{"compound": "SnSi3C2Ge2", "space_group": "P3m1", "method": "PET-MAD-S 1.6 (machine-learned potential)", "formation energy [eV/atom]": 0.22}
{"compound": "Pb2OF5", "space_group": "C2/m", "method": "SevenNet-0 (machine-learned potential)", "remark": "without LO-TO splitting", "highest zone-center phonon frequency [cm-1]": 597}
{"compound": "Ta3VS10", "space_group": "#8", "method": "r2SCAN+rVV10", "density of states within about 0.4 eV of the Fermi level [states/eV per atom]": 0.340}
{"compound": "Cs2CuAlCl6", "space_group": "P-3m1", "method": "DFT (LDA)", "mean electron effective mass [m_e]": 0.44}
{"compound": "SeMoO6", "system": "sheet, on the lattice of WMoO6", "method": "HSEsol", "calculated band gap [eV]": 0.00}
{"compound": "Ni2AgCuSn4", "space_group": "P2/m", "method": "DFT-PBEsol", "calculated band gap [eV]": 0.00}
{"compound": "CdTe (cadmium(II) telluride)", "method": "DFT-HSE06", "calculated band gap [eV]": 1.46, "experimental value": "band gap 1.45 eV (bulk)"}
{"compound": "defect chalcopyrite CdGa2Te4", "space_group": "I-4", "method": "DFT-PBE", "volume [Å³/atom]": 33.7, "experimental value": "volume 31.32 Å³/atom (diffraction)"}
{"compound": "BiRuO3", "space_group": "#161", "system": "(11-20) plane strained biaxially by -1%", "method": "MACE-MPA-0 (machine-learned potential)", "energy relative to the unstrained cell [meV/atom]": 0.905, "mean in-plane stress, positive in tension [GPa]": -1.170}
{"compound": "In2AlP3", "space_group": "#156", "system": "keeping the In2AlAs3 lattice", "method": "PET-OMAD-S (machine-learned potential)", "shear modulus (Hill average) [GPa]": 31.84, "Young's modulus (Hill average) [GPa]": 76.03, "elastic constant C11 [GPa]": 88.33, "elastic constant C12 [GPa]": 20.51, "elastic constant C13 [GPa]": 14.69, "elastic constant C33 [GPa]": 96.00}
{"compound": "CdGeSTe", "space_group": "R3m", "method": "DFT (LDA)", "remark": "doubtful: it includes the strain energy of another functional's geometry", "formation energy [eV/atom]": -0.31}
{"compound": "Be2ZnBr6", "space_group": "C222", "method": "SevenNet-l3i5 (machine-learned potential)", "volume [Å³/atom]": 35.6}
{"compound": "rock-salt KCl", "space_group": "Fm-3m", "system": "-1.2% biaxial strain in the (001) plane", "method": "DFT-PBE", "density [g/cm³]": 1.943, "mean distance to the nearest neighbour [Å]": 3.153, "shortest distance from K to its first shell of neighbours [Å]": 3.153, "longest distance from K to its first shell of neighbours [Å]": 3.205, "strain normal to the (001) plane [%]": 0.426, "experimental value": "unstrained KCl (Fm-3m): density 1.98 g/cm³ (specific gravity)"}
{"compound": "Bi2RuFeO6", "space_group": "#146", "system": "(0001) plane strained biaxially by +1%", "method": "DFT-PBEsol", "net magnetic moment [μB/atom]": 0.39}
{"compound": "MgNi3CuP10", "space_group": "R3m", "method": "DFT-PBE", "lattice constant a [Å]": 7.110, "lattice constant c [Å]": 17.82}
{"compound": "TaSiC2", "space_group": "#160", "method": "PET-OMAD-S (machine-learned potential)", "bulk modulus [GPa]": 205}